DFT results

Q: What does HSE06 give for tetragonal LaVO4 (I41/amd)?
A: The calculated minimum direct energy gap is 4.61 eV.

Task: estimate the r²SCAN+U result for CoV2O6 (I4/mmm).
Answer: average volume per atom 27.2 A^3/atom
In the lab, CoV2O6 (C2) shows a volume of 11.12 Å³/atom (diffraction).

Q: What does r²SCANh give for CuLa3GeS7 (P6_3, no. 173)?
A: The magnetic moment is 0.00 μB per atom.

Q: What does PBE give for Al7Rh6 (R-3m, no. 166)?
A: The D_calc is 7.20 g/cm³, the energy relative to the most stable decomposition products is 20 meV per atom, the E_coh per atom is 5.49 eV/atom and the DOS at E_F is 0.24 per eV per atom.

Q: What does r²SCAN linear response give for Cu3LiO4 (Cmmm, no. 65)?
A: The linear-response magnon bandwidth W is 344 meV, the Weiss temperature from linear-response exchange parameters is -225 K and the spin-wave velocity (linear response) is 134.4 km s⁻¹.

Task: estimate the PBE result for Mg3Li9Ge4 (Pmm2, no. 25).
Answer: formation energy -0.33 eV/atom

Q: What does r2SCAN give for InPt2Eu2 (C2/c, no. 15)?
A: The magnetic moment is 2.81 μB per atom.

Q: What does r2SCAN give for Rb3NaRu2O8 (P-3m1)?
A: The D_calc is 4.03 g/cm³, the energy relative to the most stable decomposition products is 1 meV per atom and the E_coh per atom is 4.23 eV/atom.

Task: estimate the rev-vdW-DF2 result for ThTe2Br2 (C2/m).
Answer: magnetic moment 0.00 μB per atom

Q: What does r²SCAN+U give for CoAuO2 (R-3m) (no spin)?
A: The shear modulus G is 76.3 GPa and the Young's modulus (Y) is 205 GPa.

Q: What does r2SCAN give for Co3Li6I14 (P-1, no. 2)?
A: The D_calc is 4.65 g/cm³ and the E_coh per atom is 2.57 eV/atom.

Q: What does r2SCAN give for Nb2Tc (I4/mmm)?
A: The formation energy is -0.32 eV/atom.

Q: What does PBE give for ZrFeOF5 (Cmc2_1, no. 36)?
A: The D_calc is 3.19 g/cm³, the energy relative to the most stable decomposition products is 24 meV per atom and the E_coh per atom is 5.43 eV/atom.

Q: What does r2SCAN give for CsSb3F10 (Cm, no. 8)?
A: The calculated minimum direct energy gap is 4.87 eV.

Task: estimate the r²SCAN+rVV10 result for SnAg2Cs2Te4 (Ibam, no. 72).
Answer: formation energy -0.64 eV/atom

Task: estimate the evGW0 from r²SCAN result for MgBa2B6O12 (R-3, no. 148).
Answer: smallest direct gap from eigenvalue self-consistent GW0 9.28 eV

Q: What does r2SCAN give for FeTi3N3 (P4/mmm)?
A: The D_calc is 5.79 g/cm³, the energy relative to the most stable decomposition products is 83 meV per atom, the E_coh per atom is 6.31 eV/atom and the DOS at E_F is 0.39 per eV per atom.

Q: What does r2SCAN give for MnCuNaTe2 (P-6m2, no. 187)?
A: The magnetic moment is 0.00 μB per atom.

Task: estimate the r2SCAN result for Sr2Ca3Al3 (I4cm).
Answer: formation energy -0.18 eV/atom

Task: estimate the r2SCAN result for Li6Mg7Ge2As4 (P3m1).
Answer: formation energy -0.69 eV/atom

Task: estimate the r²SCAN+rVV10 result for RhHgPb (P4/mbm).
Answer: calculated E_g 0.00 eV

Q: What does r²SCAN+rVV10 give for CrNa4O2F3 (C2/m, no. 12)?
A: The average volume per atom is 11.1 A^3/atom.

Task: estimate the r2SCAN result for ZnAg6Gd (Fm-3m, no. 225).
Answer: maximum atomic magnetic moment μ_max 7.13 Bohr magnetons, J_s 0.00 T, absolute DOS spin polarization at E_F 0.0 % and energy advantage of parallel spin alignment over the best alternative arrangement -12 meV per magnetic atom

Q: What does r²SCAN+U give for RuCrCl6 (P-31m, no. 162) (remark: the magnetic order is undecided)?
A: The maximum atomic magnetic moment μ_max is 2.73 Bohr magnetons, the J_s is 0.00 T and the energy advantage of parallel spin alignment over the best alternative arrangement is 0.0 meV per magnetic atom.